Computed values

| crystal | space group | system | method | result | observed |
|---|---|---|---|---|---|
| monoclinic Al2SSe2 | Cc | - | PBEsol | crystallographic density D_x 3.429 g cm⁻³; average distance from each atom to its closest neighbor 2.286 Å; cell parameter a 11.51 Å; b-axis length 6.581 Å; unit-cell edge length c 7.297 Å; ∠(a, c) of the conventional cell 121.2 ° | - |
| C4H6I2N2Zn | Cmcm | at 2 GPa | r2SCAN+D3(BJ) | average volume per atom 14.6 Å³ per atom | C4H6I2N2Zn (Cmcm) at ambient pressure: volume = 17.37 Å³/atom (220 K, diffraction) |
| orthorhombic beryllium mercury magnesium sulfide BeHgMgS3 | Imm2 | - | r2SCAN | E_f -0.94 eV per atom | - |
| Y4Ru2NiGa | R-3m | - | PBEsol | average DOS within approximately ±0.2 eV of the Fermi level 0.627 states/eV per atom | - |
| monoclinic ordered Sr2Mg0.5Zn0.5Sb2 | Cm | under biaxial strain of +0.75% in the (001) plane | evGW0@r2SCAN | calculated energy band gap 1.34 eV | - |
| tetragonal Li2ZnGeO4 | I-42m | - | HSE06 | m_e* 0.39 mₑ | - |
| tetragonal intermetallic CoPd3 | P4/nmm | at the lattice parameters of CoNi3 | PBEsol | elastic stiffness c13 602.5 GPa; elastic stiffness c33 829.1 GPa; elastic stiffness c44 259.4 GPa; maximum atom-resolved spin moment 1.460 μ_B; Poisson's ratio (Hill) 0.376; longitudinal wave speed c_L in a polycrystal 7.915 km/s | unstrained CoPd3 (alloy, Fm-3m): ordered moment = 2 μB (for Co, neutron diffuse scattering) |
| rock-salt SrO | Fm-3m | - | DD-r2SCANH | calculated energy band gap 5.88 eV | band gap = 6.0 eV |
| tetragonal intermetallic Ta5WCo4 | P4/mmm | 3 GPa | r2SCAN | cell parameter a 3.167 Å; unit-cell edge length c 14.35 Å; crystallographic density D_x 15.28 g cm⁻³; average distance from each atom to its closest neighbor 2.649 Å; Co-site bond length averaged over the 8 nearest neighbours 2.642 Å | - |
| monoclinic C10H10Br2N2Pd | C2/m | under biaxial strain of -3% in the (100) plane | TASK | calculated direct gap E_g,dir 2.605 eV | - |
| orthorhombic barium yttrium copper telluride BaYCuTe3 | Cmcm | - | B3PW91 | strong-absorption onset (α = 10 μm⁻¹) 3.234 eV; reflectance at 589 nm 24.68 %; refractive index at 589 nm 2.974; absorption index k at 589 nm 0.040; refractive index at 193 nm 2.278; absorption index k at 193 nm 1.956 | - |
| monoclinic tantalum tin oxide Ta2SnO6 | C2/c | under biaxial strain of -3% in the (010) plane | r2SCAN | average volume per atom 12.5 Å³ per atom | unstrained Ta2SnO6 (Cc): volume = 12.85 Å³/atom (diffraction) |
| Pb2Lu2O5 | P4/mmm | on the lattice of Ba2Lu2O5 | LDA | m_e* 0.26 mₑ | - |
| tetragonal indium tungsten oxide In2WO6 | I-42m | - | MACE-MPA-0 (machine-learned potential) | B_0 129 GPa | - |
| S | P-1 | at 1 GPa | TM | median optical excitation energy 5.496 eV | - |
| Sn3Hg3S2Te4 | Pm | - | HSE06 | calculated energy band gap 0.00 eV | - |
| tetragonal Zn4MnSe4Te | I-4 | - | r2SCANh | maximum atom-resolved spin moment 4.476 μ_B | - |
| rhombohedral scandium zinc gallium oxide ScZnGaO4 | R3m | under biaxial strain of +2.4% in the (0001) plane | r2SCAN | out-of-plane strain ε_⊥ for the (0001) orientation -2.243 % | - |
| hexagonal zirconium iridium silicide ZrIrSi | P-62m | - | MACE-MPA-0 (machine-learned potential) | E_f -1.06 eV per atom | - |
| orthorhombic ordered Zr1.5Ti0.5HfGe2 | Amm2 | - | HISS+SOC | average DOS within approximately ±0.2 eV of the Fermi level 0.517 states/eV per atom | - |
| monoclinic ordered MgMnS1.5Se0.5 | C2/m | - | HLE17 | net spin moment 0.00 Bohr magnetons per atom | - |
| trigonal GePb8C3 | P3m1 | under biaxial strain of +1% in the (0001) plane | LDA | average DOS within approximately ±0.4 eV of the Fermi level 0.421 states/eV per atom | - |
| monoclinic hafnium titanium platinum antimonide Hf2Ti4PtSb | Pm | - | PET-OMat-S (machine-learned potential) | E_f -0.46 eV per atom | - |
| Sn2SeTe | P21/m | - | rev-vdW-DF2 | average Sn-site bond length (first coordination sphere) 3.060 Å | - |